Calculated properties

formula & space group & system & observed & functional & remark & ω_max(Γ) [cm-1] \\
\hline
Mn3Ta2Ti & No. 123 & - & - & PBEsol & without LO-TO splitting & 329 \\
HfO4W & No. 109 & - & - & PBEsol & without LO-TO splitting & 725 \\
BeBi2Cs2K2 & No. 166 & - & - & r2SCAN & without LO-TO splitting & 666 \\
AuMgSe4Zn2 & No. 121 & +2.4% biaxial strain in the (001) plane, other dimensions held & - & HSE06 & without LO-TO splitting & 247 \\
AsKNa2 & No. 160 & - & - & PET-MAD-S 1.6 (machine-learned potential) & without LO-TO splitting & 218 \\
BeS3Zn2 & No. 44 & - & - & PET-OMAD-S (machine-learned potential) & without LO-TO splitting & 548 \\
B2 CoTi & No. 221 & +2% biaxial strain in the (110) plane & - & PET-OMat-S (machine-learned potential) & without LO-TO splitting & 219 \\
MgTi2 & No. 63 & on the lattice of Ti2In & - & PET-MAD-S 1.6 (machine-learned potential) & without LO-TO splitting & 322 \\
CuO2Y2 & No. 139 & - & - & MACE-MPA-0 (machine-learned potential) & without LO-TO splitting & 479 \\
Cd4SeTe5Zn2 & No. 156 & - & - & PET-MAD-S 1.6 (machine-learned potential) & without LO-TO splitting & 215 \\
SO2 & P212121 & at 2 GPa & SO2 (Aea2) at ambient pressure: highest zone-centre phonon 1322 cm⁻¹ (infrared absorption) & r2SCAN+D3(BJ) & without LO-TO splitting & 1329 \\
SiO2 & P6322 & - & SiO2 (P42/mnm): highest zone-centre phonon 966.2 cm⁻¹ (Raman) & r2SCAN+D4 & without LO-TO splitting & 1275 \\
AlHgITe & No. 156 & - & - & BEEF-vdW & without LO-TO splitting & 412 \\
H6IrLa & No. 166 & - & - & r2SCAN+D3(BJ) & without LO-TO splitting & 2165 \\
GaGeSbSe4 & No. 160 & - & - & r2SCAN+rVV10 & without LO-TO splitting & 240 \\
Hg4S2SeTe & No. 8 & on the lattice of Cd4S2SeTe & - & PBEsol & without LO-TO splitting & 261 \\